Computed values

When WN in #194 (-3% biaxial strain in the (0001) plane) is calculated with PBE, the volume per atom is 9.8 A^3/atom. Measurements on unstrained WN (P-6m2) find a volume of 10.23 Å³/atom (diffraction).